Calculated properties

Calculations on rock-salt RbBr (space group Fm-3m) (on the r2SCAN+rVV10 structure) with QSGW with the vertex yield a calculated least direct gap of 7.63 eV. In the lab, RbBr (Fm-3m) shows a band gap of 7.7 eV (single crystal).
With G₀W₀@r²SCAN, plus r²SCAN's shift by spin-orbit coupling, we obtain for Bi2Hg3S2Cl8 (space group C2/m) (on the r2SCAN+rVV10 structure) a calculated least direct gap of 4.06 eV. When it is measured, the band gap is 3.26 eV (optical measurement).